r2SCAN+rVV10 predicts that CdIn₂GeP₄ [I4̄2m, #121] has a net magnetic moment μ of 0.00 μB/atom.

r2SCAN+rVV10 gives K₂LuHfO₃N [Pmn2₁, #31] a net magnetic moment μ of 0.00 μB/atom.

HSEsol gives γ-tricalcium phosphate a net magnetic moment μ of 0.00 μB/atom.

r2SCAN+rVV10 predicts that ordered Ba₂Mg₀.₅Zn₀.₅TeO₆ [R3̄m, #166] has a net magnetic moment μ of 0.00 μB/atom.

r2SCANh gives DyPdSb [F4̄3m, #216] (remark: 4f moments left out) a net magnetic moment μ of 0.00 μB/atom.

r2SCAN gives CaHf2ZrN4 [P63/mmc] a net magnetic moment μ of 0.00 μB/atom.

r2SCAN gives BiNi₂O₄ [Fd3̄m, #227] (remark: the magnetic order is undecided) a net magnetic moment μ of 0.44 μB/atom.

r2SCAN+rVV10 predicts that GaAsO4 [P-421m] has a net magnetic moment μ of 0.00 μB/atom.

r2SCAN gives HfV2O7 [P21/c] a net magnetic moment μ of 0.00 μB/atom.

r2SCAN+rVV10 gives SrZn₄S₅ [P2₁3, #198] a net magnetic moment μ of 0.00 μB/atom.

r2SCAN+rVV10 gives AgTaF₈ [Cmcm, #63] a net magnetic moment μ of 0.00 μB/atom.

r2SCAN+rVV10 gives CrTa₂Re₂O₁₅ [C2, #5] a net magnetic moment μ of 0.00 μB/atom.

r2SCAN gives TaNbWOs [F4̄3m, #216] a net magnetic moment μ of 0.00 μB/atom.

revTPSS predicts that AcB₆ [Pm3̄m, #221] has a net magnetic moment μ of 0.00 μB/atom.

r2SCAN+rVV10 predicts that Zn₂InSbN₄ [I4̄, #82] has a net magnetic moment μ of 0.00 μB/atom.

r2SCAN gives YFe₃ [R3̄m, #166] a net magnetic moment μ of 1.62 μB/atom. As measured, it has a saturation moment per atom of 1.31 μB.

r2SCAN predicts that LaTa₆Mo₂C₈ [P1̄, #2] has a net magnetic moment μ of 0.00 μB/atom.

HSE06 predicts that Ni3Ga2Ge3O12 [C2/m] has a net magnetic moment μ of 0.00 μB/atom.

r2SCAN+rVV10 gives MgGaSbTe [R3m] a net magnetic moment μ of 0.00 μB/atom.

r2SCAN gives Pt2CuB [Immm] a net magnetic moment μ of 0.00 μB/atom.

r2SCAN gives Ti₂BiAs [P6₃/mmc, #194] a net magnetic moment μ of 0.00 μB/atom.

r2SCAN gives Mg₈TiHg₅Zn₂ [Pmm2, #25] a net magnetic moment μ of 0.00 μB/atom.

HSE06+D3 gives LaCu₃S₃ [R3̄, #148] a net magnetic moment μ of 0.00 μB/atom.

r2SCAN+rVV10 gives In₂HfI₆ [P2₁/c, #14] a net magnetic moment μ of 0.00 μB/atom.